First-principles data

Cu2In2S5Zn (Cm, no. 8), (312) surface plane
functional: r2SCAN+rVV10
surface energy: 0.67 J m⁻²

K4O7P2 (P6_3/mmc, no. 194)
functional: HSE
ΔHf: -2.32 eV/atom
observed: K4O7P2 (phase not stated): formation enthalpy -3202 kJ/mol

B4Ir4Mg (P4_2/n, no. 86)
functional: r²SCAN
theoretical density: 12.25 g/cm³
formation energy ΔEcp relative to the most competing phases: 21 meV atom⁻¹
atomization energy per atom: 6.45 eV/atom
density of states at the Fermi level: 0.47 per eV per atom

C54-Si2Ti, temperature: 1600
functional: PET-MAD, by classical dynamics
linear thermal expansivity α averaged over 300–1600 K in MD with a foundation potential: 15.3 ×10⁻⁶ K⁻¹

Ca6Cu2Sn7 (C2/m, no. 12)
functional: r²SCAN
theoretical density: 4.98 g/cm³
formation energy ΔEcp relative to the most competing phases: -5 meV atom⁻¹
atomization energy per atom: 3.48 eV/atom
density of states at the Fermi level: 0.27 per eV per atom

Fe7N2Pt (P4/mmm, no. 123)
functional: r²SCAN
net spin moment: 1.96 Bohr magnetons per atom

As4Ni3O16Zn3 (P2_1/c, no. 14)
functional: r2SCAN+U
largest local moment: 1.70 μB
spontaneous magnetization: 0.00 T
E(lowest non-FM order) − E(FM): -2 meV per magnetic atom

O9V3Zr (P-1, no. 2)
functional: r2SCAN+U
calculated minimum direct energy gap: 1.54 eV

Cr3N2 (R-3c), (01-12) surface
functional: r²SCAN
E_vac − EF: 3.78 eV

Sr5Nb4O15 (P-3c1)
functional: HSE
ΔHf: -3.03 eV/atom

Cd3HgTe4 (P-4m2, no. 115)
functional: r2SCAN+rVV10, for its lowest face
γs: 0.23 J m⁻²
ionisation energy (IE) for this crystal face: 5.64 eV

zincblende CSi
functional: r2SCAN+rVV10
bulk modulus K: 229 GPa
observed: bulk modulus 221 GPa (zinc-blende (B3, 3C), powder, 300 K, in situ synchrotron XRD)